formula  symmetry  system  method  remark  result  measured
TaCoAgAl  F$\bar{4}$3m, #216  -  GGA-PBEsol  -  V/N 14.6 Å³ per atom  -
Mg$_{4}$AlSe$_{5}$  I4/mmm, #139  -  r²SCAN  -  N(E) within ~0.2 eV of E$_{F}$ 0.070 states/eV per atom  -
Ti$_{6}$In$_{2}$N  P$\bar{3}$m1, #164  pressurized to 3 GPa  SOGGA  -  N(E) within ~0.2 eV of E$_{F}$ 1.173 states/eV per atom  -
ScSiSe3  R-3  +1.5% biaxial strain in the (0001) plane  r2SCANh  -  computed band gap 2.13 eV  -
Na$_{2}$ZnSnSe$_{4}$  I$\bar{4}$2m, #121  -  GGA-PBEsol  doubtful  electron effective mass 0.18 m₀  -
CsCl-type RhIn  Pm$\bar{3}$m, #221  -  AM05  -  computed band gap 0.00 eV  -
VCoSi  Pnma, #62  -  r²SCAN  -  V/N 11.8 Å³ per atom  volume 12.23 Å³/atom (293 K, diffraction)
Ba2BiTaO6  Pmm2  -2% uniaxial strain along [010]  rSCAN  doubtful  orientationally averaged effective hole mass (harmonic average) 1.093 m₀  -